First-principles data

[r²SCAN] Ca4Hf3TiO12 (R-3): density = 5.91 g/cm³, energy above competing phases = 40 meV/atom, cohesive energy = 6.87 eV/atom
[r2SCAN+rVV10] Ru3Ga2As5 (I-43m): shear modulus = 102 GPa, Young's modulus = 253 GPa
[HSE06] α-GeS: calculated band gap = 1.69 eV; vs experiment: band gap = 1.6 eV
[r²SCAN] YScS3 (R3c): density = 3.31 g/cm³, energy above competing phases = 41 meV/atom, cohesive energy = 5.66 eV/atom; vs experiment: YScS3 (orthorhombic, Pna21): density = 3.63 g/cm³ (single crystal, X-ray density)
[r²SCAN] Ag₇Al₇F₃₂MgRu (001) surface (P1) (remark: may be polar): surface energy = 0.45 J/m2
[an optimally tuned hybrid with spin-orbit coupling] α-PbO2-type GeO₂: calculated band gap = 4.85 eV; vs experiment: GeO2 (rutile, P42/mnm): band gap = 4.68 eV (10 K, optical absorption)
[RPBE] Cu₂Ga (11-21) surface (P-62m) (remark: on the second side of (11−21), nearest to Cu and Ga): barrier to splitting gaseous CO2 in RPBE = 1.37 eV, transition-state energy for splitting CO2 in RPBE = 1.37 eV, energy of CO2's fragments side by side in RPBE = 0.98 eV
[r2SCAN+rVV10] Se₃Y₂ (Immm): density = 4.76 g/cm³, energy above competing phases = 14 meV/atom, cohesive energy = 5.53 eV/atom; vs experiment: Se3Y2 (Fddd): density = 5.13 g/cm³
[r2SCAN+rVV10] CaGeTeTh (P4/mmm), face: (0 0 1): share of the equilibrium shape on {001} = 36 %
[r2SCAN+rVV10] CrB6O12 (R-3), (4-3-11) surface: semilocal ionisation energy = 7.94 eV, semilocal electron affinity = 6.71 eV
[r2SCANh] BCu₂InSe₄ (I-4): volume = 20.5 Å³/atom
[r²SCAN] Be₃I₁₂Rh₂ (P622): volume = 54.3 Å³/atom
[r2SCAN+rVV10] Ir₈Li₉Pt₂Te₂₀ (P-3m1): density = 8.85 g/cm³, energy above competing phases = 64 meV/atom, cohesive energy = 4.10 eV/atom, states at Fermi level = 0.18 per eV per atom
[HSE06 with spin-orbit coupling] BeTe₄Zn₃ (Pmn2₁): calculated band gap = 2.32 eV
[r2SCAN+rVV10] Ca3SbTe (P3m1): formation energy = -1.23 eV/atom
[r²SCAN] Ag₆As₆GdNaO₂₄Sr₄ (P1) (remark: the magnetic order is undecided): net magnetic moment = 0.17 μB/atom